We ran rev-vdW-DF2 on monoclinic NbPt2Se3Te3 in Cm and found that its formation energy is -0.4 eV per atom.
We ran PBEsol+DMFT on rhombohedral copper titanium chloride Cu2TiCl6 in R3 and found that its largest lasting moment of a d shell in the paramagnet is 0.000 μB and its largest instantaneous moment of a d shell is 1.305 μB.
We ran hybrid DFT (HSE06) on orthorhombic intermetallic Nb3Ru6AlNi2 in Immm (in the Nb3Ru6Ti2Al lattice) and found that its density of states within about 0.4 eV of the Fermi level is 0.714 states/eV per atom.
When cubic intermetallic Mn6RuPd in Pm-3 is calculated with DFT (r2SCAN) (remark: not the ground state; doubtful), the density of states within about 0.2 eV of the Fermi level is 0.961 states/eV per atom, the spin polarisation near the Fermi level is -19.78 % and the largest spin moment on one atom is 3.716 μB.
When trigonal silver fulminate (AgNCO) in R-3 is calculated with rev-vdW-DF2, the volume is 16 Å³ per atom. Measurements on it find a volume of 16.27 Å³/atom (diffraction).
We ran vdW-DF-cx on Ca2Pd2GaSn3 in Cm (at 0.5 GPa) and found that its density of states within about 0.2 eV of the Fermi level is 0.369 states/eV per atom.
We ran vdW-DF2 on monoclinic PbC2O4 (lead(II) oxalate) in C2/c (under biaxial strain of +1.6% in the (010) plane) and found that its calculated smallest direct gap is 3.019 eV.
When Y2CuAgSe4 in Pm (+2.4% biaxial strain in the (001) plane) is calculated with hybrid DFT (HSE06), the calculated smallest direct gap is 2.291 eV.
We ran PET-OMat-S (machine-learned potential) on Sc3Ru2Zn4 in C2/m and found that its volume is 17 Å³ per atom.
We ran HSE06+D3 on tetragonal XeF4 (xenon(IV) fluoride) in I4/m (at p = 2 GPa) (remark: doubtful: two programs disagree under rVV10) and found that its change in volume is -12.05 %.
We ran DFT (r2SCAN) on cubic inverse perovskite Ca3GeO (at p = 4 GPa) and found that its median energy of the optical transitions is 2.302 eV.
When orthorhombic Li2Si3O7 (lithium trisilicate) in Pbcm ([100] axis strained uniaxially by +0.8%) is calculated with r²SCAN+rVV10, the mean electron effective mass is 0.54 electron masses.
We ran hybrid DFT (HSE06) on monoclinic chromium vanadium phosphide CrV3P4 in Pm and found that its volume is 13 Å³ per atom.
We ran MS-PBEl on hexagonal molybdenum vanadium sulfide Mo3VS8 in P6_3/mmc (remark: doubtful: it includes the strain energy of another functional's geometry) and found that its energy relative to the Pmm2 order is 5.040 meV/atom.
When rhombohedral Cd5Zn2S6Se in R3m is calculated with PET-OMat-S+D3(BJ) (machine-learned potential), the volume is 24 Å³ per atom.
We ran DFT (PBEsol) on Ba5P2OSe in P4/mmm and found that its calculated smallest direct gap is 0.556 eV.
When Mn2Co3Al in Cmmm is calculated with PBEsol+DMFT, the largest lasting moment of a d shell in the paramagnet is 3.151 μB and the largest instantaneous moment of a d shell is 3.397 μB.
When tetragonal K3Na2AuO2Te in P-4m2 (under biaxial strain of +2% in the (001) plane) is calculated with DFT (r2SCAN), the hole mass (harmonic mean over directions) is 1.654 m_e, the energy relative to the unstrained cell is 3.550 meV/atom and the mean in-plane stress, positive in tension is 1.019 GPa.
When PbHg3S4 in P-43m is calculated with HISS, the calculated smallest direct gap is 2.295 eV and the hole mass (harmonic mean over directions) is 1.259 m_e.
When monoclinic chromium gallium selenide CrGaSe3 in P2_1/m (ferromagnetic) is calculated with r²SCAN+rVV10 (remark: doubtful), the mean electron effective mass is 1.71 electron masses.
When monoclinic niobium tungsten molybdenum selenide NbWMoSe6 in Cm (at p = 3 GPa) is calculated with DFT (r2SCAN), the density of states within about 0.2 eV of the Fermi level is 0.378 states/eV per atom.
When cubic strontium zirconium tantalum oxide Sr2ZrTaO6 in Fm-3m ([110] axis strained uniaxially by -1.5%) is calculated with DFT (r2SCAN), the density is 6.632 g/cm³, the mean distance to the nearest neighbour is 2.175 Å, the shortest distance from Ta to its first shell of neighbours is 1.994 Å, the longest distance from Ta to its first shell of neighbours is 2.003 Å and the mean transverse strain is 0.497 %.
We ran HSE06+D3 on triclinic C16H22Br6F2N2Sn in P-1 and found that its calculated smallest direct gap is 3.363 eV. Measurements on it find an optical gap of 2.58 eV.
We ran SG4 on orthorhombic Cu2HgSiS2Te2 in Fmm2 and found that its volume is 23 Å³ per atom.